Crystal	Space group	Case	Functional	Remark	Result	expt.
GaInPSb	R3m, no. 160	-	revPBE+D3	-	mean atomic volume 27.5 Å3/atom	-
TiNbO4	I-4m2, no. 119	+3.6% biaxial strain parallel to (001)	PBEsol	-	electronic density of states near the Fermi level (within about 0.2 eV) 0.604 states/eV per atom; spin polarisation in the vicinity of the Fermi level 42.35 %; maximum site-projected spin moment 0.278 μB	-
NiPS3	C2/m	-	rev-vdW-DF2	-	formation enthalpy -0.35 eV per atom	-
La2GeSiO7	Cm, no. 8	-	r2SCAN	-	mean atomic volume 15.3 Å3/atom	-
AlBN2	Pmmn, no. 59	-	LDA	-	calculated lowest direct bandgap 3.705 eV	-
K3Na2Cl5	Immm, no. 71	+1% [010] uniaxial strain, lateral dimensions fixed	HSE06@PBE	-	calculated lowest direct bandgap 6.372 eV	-
Ge3Si3N8	C2	+1% biaxial strain in the (010) plane	PBEsol	-	effective mass of electrons 0.36 m_e	-
TiSi2	Fm-3m	-	AM05	-	mean atomic volume 16.8 Å3/atom	TiSi2 (Fddd): volume = 14.14 Å³/atom (diffraction)
CdSnSi2O6	C2/c, no. 15	-1.2% biaxial strain parallel to (001)	TPSS	-	effective mass of electrons 1.87 m_e	-
rock-salt CdTe	Fm-3m	-	PBEsol	-	mean atomic volume 27.1 Å3/atom	CdTe (F-43m): volume = 34.01 Å³/atom (diffraction)
MnCoPtNi	Pmmm, no. 47	-	LDA	doubtful	mean atomic volume 11.5 Å3/atom	-
Mg3CdZn4O8	Pm, no. 6	-	PBEsol+D3(BJ)	-	directionally averaged hole effective mass (harmonic mean) 0.675 m_e	-
MoOS	F-43m, no. 216	-	r2SCAN	doubtful: it includes the strain energy of another functional's geometry	formation enthalpy -0.83 eV per atom	-
Mn2OS	P-4m2, no. 115	-	RPBE	-	net magnetic moment μ 0.00 μB/atom	-
YLaSi2O7	C2, no. 5	-	PBEsol	-	effective mass of electrons 0.55 m_e	-
Si5GeN8	Pm, no. 6	+3% biaxial strain parallel to (001)	PET-MAD-S 1.6 (machine-learned potential)	-	mean atomic volume 11.1 Å3/atom	-
CHfSiO6	P1, no. 1	+2% biaxial strain parallel to (100)	SCAN	-	calculated lowest direct bandgap 5.144 eV	-
Ca2MgF6	Immm, no. 71	-	PBE+D3(BJ)	-	formation enthalpy -3.89 eV per atom	-
cubic K3Sb	Fm-3m	at 4 GPa	PBE+D3	-	effective mass of electrons 0.18 m_e	-
Pb2TiSnO6	Amm2, no. 38	-	PBE	-	distance from Ti to its farthest first-shell neighbor 2.037 Å	-
HfZr6CN6	Cm, no. 8	+1.5% biaxial strain parallel to (100), zero out-of-plane strain	LDA	-	electronic density of states near the Fermi level (within about 0.4 eV) 0.310 states/eV per atom; mean biaxial stress (tension positive) 9.612 GPa	-
TiMoN2	P6_3/mmc, no. 194	-	PBE	without LO-TO splitting	highest Γ-point phonon frequency 596 cm-1	-
Ge3Hf3N8	C2, no. 5	-	PBE	doubtful: it includes the strain energy of another functional's geometry	formation enthalpy -0.69 eV per atom	-
Sn4SeTe3	R-3m, no. 166	using the Pb4SeTe3 cell parameters	LDA	-	calculated VBM–CBM gap 0.00 eV	-